Calculated properties

PBEsol predicts that Ni3Al5 (P4/mmm) (-2% biaxial strain in the (001) plane) (remark: doubtful: the k-mesh, or the interpolation on it, may be too coarse) has a mean density of states in a window of roughly ±0.2 eV centred on EF of 0.265 states/eV per atom.

PET-OMAD-S (machine-learned potential) gives CuO (P42/mmc, tetragonal) (+0.75% uniaxial strain parallel to [001]) an average volume per atom of 11 Å³ per atom. As measured, unstrained CuO (C2/c) has a volume of 9.85 Å³/atom (diffraction).

PBE predicts that ScAgPBr (R3m, rhombohedral) (lattice fixed to that of KScPBr) (remark: without LO-TO splitting) has an ω_max(Γ) of 301 cm⁻¹.

LDA gives fluorite-type SiO2 a total energy with respect to the anatase phase of 947.4 meV atom⁻¹.

EAM (force field) gives PdPtFe2 (Pmmm, orthorhombic) a VRH shear modulus G of 57.65 GPa and an E_VRH of 156.9 GPa.

PBE predicts that Ni3V3Nb6C2 (Imm2, orthorhombic) has an average volume per atom of 14 Å³ per atom.

MACE-MPA-0 (machine-learned potential) gives Sn2Mn5ScC2 (I4/mmm, tetragonal) (under biaxial strain of -0.75% in the (110) plane) a strain energy per atom of 0.983 meV atom⁻¹ and an average of the two in-plane principal stresses (tension taken as positive) of -1.606 GPa.

PBE+D3(BJ) gives NbS2 (P-3m1, trigonal) a ρ of 4.783 g cm⁻³, a mean nearest-neighbor separation of 2.467 angstrom, an a-axis lattice constant of 3.317 angstrom, a unit-cell edge length c of 5.722 angstrom and an avg. NN distance at the Nb site (6 neighbors) of 2.467 angstrom. In the lab, NbS2 (P-3m1) shows a = 3.42, c = 5.938 Å (film, 293 K, synchrotron powder XRD). In the lab, NbS2 (rhombohedral, R3m) shows a density of 4.4 g/cm³ (298 K).